Computed values

[DFT-PBE] Au3VSe3S (space group R3m, no. 160): crystallographic density D_x = 6.920 g/cc, nearest-neighbor distance averaged over all atoms = 2.404 Å, a-axis length = 8.418 Å, cell parameter along the c axis = 10.68 Å, mean V-site bond distance (CN = 4) = 2.398 Å
[DFT-PBE] ZrCr4N5 (space group R-3m, no. 166): crystallographic density D_x = 6.374 g/cc, nearest-neighbor distance averaged over all atoms = 2.096 Å, a-axis length = 3.045 Å, cell parameter along the c axis = 35.94 Å, mean Cr-site bond distance (CN = 6) = 2.102 Å
[DFT-PBE] gallium(III) antimonide (GaSb) (space group P4/mmm, no. 123): crystallographic density D_x = 6.526 g/cc, nearest-neighbor distance averaged over all atoms = 3.236 Å, a-axis length = 3.291 Å, cell parameter along the c axis = 4.498 Å, mean Ga-site bond distance (CN = 14) = 3.432 Å [experiment: GaSb (cubic, F-43m): density 5.61 g/cm³]
[DFT-PBE] GeZrTa2O8 (space group P-4m2): crystallographic density D_x = 8.020 g/cc, nearest-neighbor distance averaged over all atoms = 2.072 Å, a-axis length = 3.545 Å, cell parameter along the c axis = 10.77 Å, mean Ge-site bond distance (CN = 4) = 2.233 Å
[DFT-r2SCAN] WAl5 (space group P6322): crystallographic density D_x = 5.854 g/cc, nearest-neighbor distance averaged over all atoms = 2.736 Å, a-axis length = 4.863 Å, cell parameter along the c axis = 8.829 Å, mean W-site bond distance (CN = 12) = 2.770 Å [experiment: WAl5 (δ, hexagonal MoAl5-type): density 5.71 g/cm³ (X-ray)]
[DFT-r2SCAN] ZrTiCo2P2 (space group P-4m2, no. 115): crystallographic density D_x = 6.184 g/cc, nearest-neighbor distance averaged over all atoms = 2.391 Å, a-axis length = 3.926 Å, cell parameter along the c axis = 5.556 Å, mean P-site bond distance (CN = 4) = 2.405 Å
[DFT-r2SCAN] Be2Ge (space group Fm-3m): crystallographic density D_x = 3.917 g/cc, nearest-neighbor distance averaged over all atoms = 2.320 Å, a-axis length = 5.357 Å, mean Ge-site bond distance (CN = 8) = 2.320 Å
[DFT-PBE] MoWO5 (space group I4mm): crystallographic density D_x = 4.739 g/cc, nearest-neighbor distance averaged over all atoms = 1.882 Å, a-axis length = 5.263 Å, cell parameter along the c axis = 9.103 Å, mean Mo-site bond distance (CN = 5) = 1.904 Å
[DFT-PBEsol] LuTaO4 (space group Cmmm): crystallographic density D_x = 9.254 g/cc, nearest-neighbor distance averaged over all atoms = 2.012 Å, cell parameter along the c axis = 3.177 Å [experiment: LuTaO4 (phase not stated): density 9.75 g/cm³]
[PBE+D3(BJ)] InGa3Te4 (space group P3m1): crystallographic density D_x = 5.590 g/cc, nearest-neighbor distance averaged over all atoms = 2.627 Å, a-axis length = 4.133 Å, cell parameter along the c axis = 33.50 Å, mean Te-site bond distance (CN = 3) = 2.726 Å
[DFT-PBEsol] Rh3Co3Al2 (space group P-6m2, no. 187): crystallographic density D_x = 8.912 g/cc, nearest-neighbor distance averaged over all atoms = 2.569 Å, a-axis length = 5.293 Å, cell parameter along the c axis = 4.143 Å, mean Rh-site bond distance (CN = 12) = 2.613 Å
[DFT-PBEsol] LiScRu2O6 (space group I-42m, no. 121): crystallographic density D_x = 5.439 g/cc, nearest-neighbor distance averaged over all atoms = 1.986 Å, a-axis length = 5.402 Å, cell parameter along the c axis = 7.324 Å, mean Li-site bond distance (CN = 20) = 2.927 Å
[DFT-PBE] NaW3O9 (space group P6/mmm, no. 191): crystallographic density D_x = 6.452 g/cc, nearest-neighbor distance averaged over all atoms = 1.988 Å, a-axis length = 7.453 Å, cell parameter along the c axis = 3.844 Å, mean Na-site bond distance (CN = 12) = 3.219 Å
[DFT-PBEsol] CaMgOS (space group Cm) (remark: doubtful: the cells may differ in a second way, such as a distortion that only some of them made, so their differences needn't come from the stated change): crystallographic density D_x = 2.531 g/cc, nearest-neighbor distance averaged over all atoms = 2.157 Å, a-axis length = 12.16 Å, lattice parameter b = 7.519 Å, cell parameter along the c axis = 8.806 Å, angle between the a and c axes of the conventional cell = 132.8 °
[DFT-PBEsol] ordered Ir2Si0.5Ge0.5 (space group P-6m2, no. 187): crystallographic density D_x = 17.31 g/cc, nearest-neighbor distance averaged over all atoms = 2.511 Å, a-axis length = 4.196 Å, cell parameter along the c axis = 5.470 Å, average first-shell bond length around the Ir site = 2.713 Å
[DFT-PBE] Ta3Zr2N5 (space group R-3m, no. 166): crystallographic density D_x = 11.72 g/cc, nearest-neighbor distance averaged over all atoms = 2.222 Å, a-axis length = 3.168 Å, cell parameter along the c axis = 38.91 Å, mean Ta-site bond distance (CN = 6) = 2.211 Å
[DFT-PBEsol] HfSi5C4Ge2 (space group P3m1, no. 156): crystallographic density D_x = 5.084 g/cc, nearest-neighbor distance averaged over all atoms = 1.980 Å, a-axis length = 3.272 Å, cell parameter along the c axis = 18.04 Å, mean Hf-site bond distance (CN = 3) = 2.106 Å
[DFT-PBE] Heusler Co2FeIn: crystallographic density D_x = 8.985 g/cc, nearest-neighbor distance averaged over all atoms = 2.587 Å, a-axis length = 5.975 Å, mean In-site bond distance (CN = 8) = 2.587 Å [experiment: a = 5.716 Å (diffraction)]
[DFT-r2SCAN] V5MoN6 (space group P-6m2, no. 187): crystallographic density D_x = 6.826 g/cc, nearest-neighbor distance averaged over all atoms = 2.069 Å, a-axis length = 2.763 Å, cell parameter along the c axis = 15.99 Å, mean V-site bond distance (CN = 6) = 2.069 Å
[DFT-r2SCAN] InGa3AlNAs4 (space group Cm, no. 8): crystallographic density D_x = 5.324 g/cc, nearest-neighbor distance averaged over all atoms = 2.285 Å, a-axis length = 20.50 Å, lattice parameter b = 3.857 Å, cell parameter along the c axis = 5.426 Å, angle between the a and c axes of the conventional cell = 104.9 °
[DFT-PBEsol] ordered InP0.25As0.75 (space group P-4m2, no. 115): crystallographic density D_x = 5.391 g/cc, nearest-neighbor distance averaged over all atoms = 2.607 Å, a-axis length = 4.270 Å, cell parameter along the c axis = 12.08 Å, mean In-site bond distance (CN = 4) = 2.615 Å
[DFT-PBE] NaYSeTe (space group R3m): crystallographic density D_x = 4.571 g/cc, nearest-neighbor distance averaged over all atoms = 2.996 Å, a-axis length = 4.275 Å, cell parameter along the c axis = 21.92 Å, mean Y-site bond distance (CN = 6) = 2.990 Å
[PBE+D3(BJ)] tellurium (Te) (space group Pm-3m, no. 221), Pmma before structural optimization: crystallographic density D_x = 6.828 g/cc, nearest-neighbor distance averaged over all atoms = 3.142 Å, a-axis length = 3.142 Å, shortest interatomic distance involving Te = 3.142 Å [experiment: Te (hexagonal-rhombohedral, P3121): density 6.24 g/cm³ (293 K)]
[PBE+D3(BJ)] 1T-hafnium(IV) selenide: crystallographic density D_x = 7.668 g/cc, nearest-neighbor distance averaged over all atoms = 2.669 Å, a-axis length = 3.718 Å, cell parameter along the c axis = 6.087 Å, mean Hf-site bond distance (CN = 6) = 2.669 Å [experiment: density 7.46 g/cm³, a = 3.742, c = 6.16 Å]